First-principles data

cubic Sr2SnTiO6 (space group Fm-3m), at 15 GPa by PBEsol => theoretical band gap 3.5 eV
B1 mercuric telluride by HSE03 => theoretical band gap 0.0 eV; vs measured: HgTe (phase not stated): band gap = 0.0 eV (zero-gap material)
orthorhombic RuSeTe (space group Pmn21) by HSE06@PBE => theoretical band gap 1.1 eV
hexagonal NaFeN (space group P63mc), -1% biaxial strain in the (10-10) plane by PBEsol => theoretical band gap 0.3 eV
rhombohedral magnesium germanium nitride (space group R3m), +0.75% biaxial strain in the (0001) plane by HSE06@PBE => theoretical band gap 1.4 eV; vs measured: MgGeN2 (Pna21): band gap = 4.28 eV (film, optical transmittance)
cubic Ba2LaTaO6 (space group Fm-3m) by GW (G0W0 from PBE) => theoretical band gap 4.8 eV
GeSb2Se2Te2, two-dimensional (2D) nanosheet, +2% uniaxial strain in its plane, at right angles to a shortest lattice vector, other dimensions held by HSE06@PBE => theoretical band gap 0.7 eV
monoclinic TaNb2N3 (space group C2/m), at 5 GPa by PBEsol => theoretical band gap 0.0 eV
tetragonal ordered Ge2.5Si0.5N4 (space group I-4) by PBE0@PBE => theoretical band gap 4.5 eV
FeB-type YNi (space group Pnma), +2.25% biaxial strain in the (100) plane, other dimensions held by PBEsol => theoretical band gap 0.0 eV
InGe (space group I-4m2) by LDA (VWN) => theoretical band gap 0.0 eV
β-quartz silicon dioxide by SCAN => theoretical band gap 6.0 eV; vs measured: SiO2 (phase not stated): band gap = 9.0 eV (indirect)
hexagonal tantalum monocarbide (space group P63mc) by r²SCAN => theoretical band gap 0.0 eV
rhombohedral tricalcium tungstate (space group R-3), +2% biaxial strain in the (0001) plane, other dimensions held by HSE06@PBE => theoretical band gap 5.1 eV; vs measured: unstrained Ca3WO6 (P21/c): band gap = 3.6 eV (powder, diffuse reflectance)
tetragonal SrHfN2 (space group P4/nmm), at 20 GPa by optB88-vdW => theoretical band gap 1.5 eV
chalcopyrite lithium gallium telluride by PBE+D3 => theoretical band gap 1.7 eV; vs measured: band gap = 2.41 eV (chalcopyrite, single crystal, 298 K)
hexagonal InScO3 (space group P63/mmc) by r2SCANh => theoretical band gap 3.5 eV
monoclinic InCu7O4 (space group C2/m), -3% biaxial strain in the (001) plane, other dimensions held by HSE06+D3(BJ) => theoretical band gap 0.7 eV
cubic NaAgO (space group F-43m), -2% biaxial strain in the (001) plane by SCAN => theoretical band gap 0.0 eV
luzonite-type In0.25Ga0.75As by HSE06+D3(BJ)-ATM => theoretical band gap 1.0 eV; vs measured: In0.25Ga0.75As (alloy, F-43m): band gap = 1.18 eV (film, strained on GaAs, optical measurement)
cubic TaCo (space group Pm-3m) by r²SCAN (remark: not the ground state) => theoretical band gap 0.0 eV
cubic ordered PbS0.5Se0.5 (space group Fd-3m) by HSE06@PBE => theoretical band gap 0.6 eV; vs measured: PbS0.5Se0.5 (alloy, Fm-3m): band gap = 0.33 eV (300 K)
YSeH (space group P-6m2), +1.5% biaxial strain in the (0001) plane by PBE0@PBE => theoretical band gap 2.8 eV
α-magnesium dichloride, at 4 GPa by GW (G0W0 from PBE) => theoretical band gap 8.2 eV; vs measured: MgCl2 (R-3m) at ambient pressure: band gap = 9.2 eV
cubic K2TeCl6 (space group Fm-3m), at 2 GPa by PBEsol => theoretical band gap 2.2 eV
rutile germania by r²SCAN => theoretical band gap 2.5 eV; vs measured: band gap = 4.68 eV (rutile)
β-Sn3N4 (space group P63/m) by PBE+D3 => theoretical band gap 0.2 eV; vs measured: Sn3N4 (γ, spinel, Fd-3m): band gap = 1.55 eV
CdSnBr6 (space group R3) by PBE0@PBE => theoretical band gap 3.6 eV
trigonal GeSSe (space group P3m1), -1% uniaxial strain along [11-20] by r2SCAN+rVV10 => theoretical band gap 0.0 eV
molybdenum ditelluride, two-dimensional (2D) nanosheet, +2.4% biaxial strain in its plane by HSE06@PBE => theoretical band gap 1.5 eV
ScAlB2N4 (space group P1), P1 order with 67% unlike pairs by optB86b-vdW (remark: doubtful: the cells may differ in a second way, such as a distortion that only some of them made, so their differences needn't come from the stated change) => theoretical band gap 2.2 eV
tetragonal Hf3NbO8 (space group I-42m) by WC => theoretical band gap 0.0 eV